At the hybrid DFT (HSE06) level, Si2ZrTiO8 (Imm2) shows a calculated energy gap of 3.7 eV.
At the DD-r2SCANH level, Pb$_2$Hg$_4$Se$_3$S$_3$ (P1, #1) (+3% biaxial strain parallel to (001)) shows a calculated energy gap of 2.1 eV.
As measured, V2O5 (layered bulk V2O5, Pmmn) at ambient pressure has an optical gap of 2.35 eV (optical measurement from earlier literature). According to DFT (LDA), V$_2$O$_5$ (divanadium pentoxide) (P$\bar{1}$, #2) (pressurized to 3 GPa) has a calculated energy gap of 1.1 eV.
According to HSEsol+SOC, TiMoRu$_3$Ir$_3$ (P4mm, #99) (in the unit cell of TiMoRu$_3$Ni$_3$) has a calculated energy gap of 0.0 eV.